First-principles data

[r2SCAN] cubic AuSc in Pm-3m, No. 221: formation energy from the elements = -0.86 eV per atom; vs measured: formation enthalpy -152 kJ/mol
[BLYP] HoN in Fm-3m: formation energy from the elements = -1.73 eV per atom; vs measured: formation enthalpy -356 kJ/mol (rock salt)
[BEEF-vdW] KEuGeS4 in P21: formation energy from the elements = -1.14 eV per atom
[revTPSS] tetragonal Ag₂Cs₂S₄Ti in P4₂/mcm, No. 132: formation energy from the elements = -1.01 eV per atom
[revPBE+D3] trigonal In₃Pd₂ in P-3m1, No. 164: formation energy from the elements = -0.43 eV per atom; vs measured: formation enthalpy -0.5908 eV/atom (300 K, high-temperature direct drop calorimetry)
[SCAN] tetragonal Au₂Y in I4/mmm, No. 139: formation energy from the elements = -1.06 eV per atom; vs measured: formation enthalpy -253.8 kJ/mol, or -0.8768 eV/atom (high-temperature direct synthesis calorimetry)
[r²SCAN+rVV10] orthorhombic CuRbSe₃Zr in Cmcm, No. 63: formation energy from the elements = -1.33 eV per atom
[HSEsol] mixed-valence perovskite AuCsI₃: formation energy from the elements = -0.79 eV per atom
[B3LYP] C14 Laves phase Fe₂Nb in P6₃/mmc, No. 194: formation energy from the elements = 0.03 eV per atom; vs measured: formation enthalpy -14.7 kcal/mol (298 K)
[r²SCAN0] tetragonal pentamolybdenum trisilicide: formation energy from the elements = -0.42 eV per atom; vs measured: formation enthalpy -285 kJ/mol (298 K)
[revPBE] FeB-type NiY: formation energy from the elements = -0.44 eV per atom
[r²SCAN-L] demicheleite-(Br) (bismuth sulfide bromide): formation energy from the elements = -0.65 eV per atom; vs measured: formation enthalpy -168.2 kJ/mol, or -0.5811 eV/atom (powder, 298 K, decomposition pressure measurements)
[r2SCAN] orthorhombic strontium diazide (Sr(N₃)₂) in Fddd, No. 70: formation energy from the elements = -0.23 eV per atom; vs measured: formation enthalpy 0.013 eV/atom (298 K)
[OFR2] NaAlGe in P4/nmm: formation energy from the elements = -0.23 eV per atom
[r²SCANh] Co4Nb2O9 in P-3c1: formation energy from the elements = -2.13 eV per atom
[rVV10] gamma-silver tungsten oxide: formation energy from the elements = -1.39 eV per atom; vs measured: Ag2WO4 (phase not stated): formation enthalpy -221.2 kcal/mol, or -1.37 eV/atom (298 K)
[RPBE] A15 Mo3Si in Pm-3n: formation energy from the elements = -0.31 eV per atom; vs measured: formation enthalpy -113 kJ/mol
[vdW-DF2] NiCO3 in R-3c: formation energy from the elements = -1.29 eV per atom; vs measured: formation enthalpy -713.5 kJ/mol (powder, 298.15 K, thermodynamic analysis of solubility measurements)
[HSE06, corrected for spin-orbit coupling] perovskite NaO₃Os: formation energy from the elements = -1.26 eV per atom
[HSE06] α-trimagnesium dibismuthide: formation energy from the elements = -0.32 eV per atom; vs measured: formation enthalpy -155 kJ/mol (La2O3 type (D5_2), 298 K)
[r²SCAN+D3] cubic IrMnSn in F-43m, No. 216: formation energy from the elements = -0.32 eV per atom
[PBE0] perovskite RbMnF3 in Pm-3m: formation energy from the elements = -2.96 eV per atom
[vdW-DF-cx] BaSn5 in P6/mmm: formation energy from the elements = -0.36 eV per atom
[r2SCAN] trigonal CaN₂Zn₂ in P-3m1, No. 164: formation energy from the elements = -0.55 eV per atom